Calculated properties

MnGeTeO6 (space group P321) by r²SCAN+U+rVV10 => total magnetic moment per atom 0.0 μ_B/atom
BaYZr2O5N (space group P1) by r2SCAN => total magnetic moment per atom 0.0 μ_B/atom
Be4Sn5As4 (space group F-43m), start: HSE06 by GW (G0W0@HSE06) => computed band-gap energy 3.0 eV
TiSn3O5 (space group P2/c) by r²SCAN+rVV10 => computed band-gap energy 0.3 eV
Ba2Ti5O9 (space group P4/mmm) by PBEsol (remark: the magnetic order is undecided) => total magnetic moment per atom 0.0 μ_B/atom
α-BaB2O4 by r²SCAN+rVV10 => density 3.82 g/cc, E_hull (compound itself excluded from the hull) 25 meV atom⁻¹, atomization energy per atom 6.67 eV per atom; vs experiment: BaB2O4 (β, R3c): density 3.85 g/cm³ (298 K)
In2SnO2 (space group I4/mmm) by r²SCAN+rVV10 => density 6.36 g/cc, E_hull (compound itself excluded from the hull) 59 meV atom⁻¹, atomization energy per atom 4.11 eV per atom, total density of states (TDOS) at E_F 0.11 per eV per atom
Ba2GaO3 (space group P21/c) by r2SCAN => ΔH_f -2.5 eV per atom
Ba2SrAlN3 (space group P21/m), spin polarisation off by r2SCAN => ΔH_f -0.9 eV per atom
MgCd2FeSn2O8 (space group Pmc21) by PBEsol+DMFT at 600 K, paramagnetic => maximum persistent local moment μ_loc (one Cartesian component, paramagnetic DMFT) 3.87 Bohr magnetons, DMFT band gap in the paramagnetic phase 0.2 eV
PtAlNbO6 (space group P42nm) by r2SCAN => ΔH_f -2.2 eV per atom
rock-salt SrTe by HSE06 => computed band-gap energy 2.4 eV; vs experiment: smallest direct gap 3.6 eV (optical spectroscopy)
LaY2GaO6 (space group Cm) by r2SCAN => total magnetic moment per atom 0.0 μ_B/atom
LiMgSc5V2N8 (space group P3m1), double counting: fixed, bands: r2scan, kelvin: 600 by r²SCAN+DMFT at 600 K with a fixed double counting => magnetic-ion share of the DMFT DOS at the gap edge where that share is smaller (0 if gapless or if a wide band sets the gap) 0.00 %
SrCuScF6 (space group P21) by r2SCAN => total magnetic moment per atom 0.0 μ_B/atom
HgCd2BeTe4 (space group I-42m) by r²SCAN+rVV10 => volume per atom 31 Å³ per atom
Au2GeMoO6 (space group C2/m) by r2SCAN => density 7.03 g/cc, E_hull (compound itself excluded from the hull) 111 meV atom⁻¹, atomization energy per atom 4.63 eV per atom
Y2BeO4 (space group Fddd) by r2SCAN => total magnetic moment per atom 0.0 μ_B/atom
CrSbS3 (space group R-3) by r²SCAN+rVV10 => density 4.09 g/cc, atomization energy per atom 3.77 eV per atom
La3CuO5 (space group P21/m) by r2SCAN => volume per atom 17 Å³ per atom
berlinite (AlPO4) (space group P3121) by r2SCAN => total magnetic moment per atom 0.0 μ_B/atom
CrSn2O6 (space group P-31m) by r²SCAN+U+rVV10 => total magnetic moment per atom 0.2 μ_B/atom
Mn2Ga6P (space group Cmm2) by r2SCAN (remark: the magnetic order is undecided) => total magnetic moment per atom 0.0 μ_B/atom
SiSb4 (space group I41/a) by r²SCAN+rVV10 => density 5.71 g/cc, E_hull (compound itself excluded from the hull) 373 meV atom⁻¹, atomization energy per atom 2.83 eV per atom, total density of states (TDOS) at E_F 0.34 per eV per atom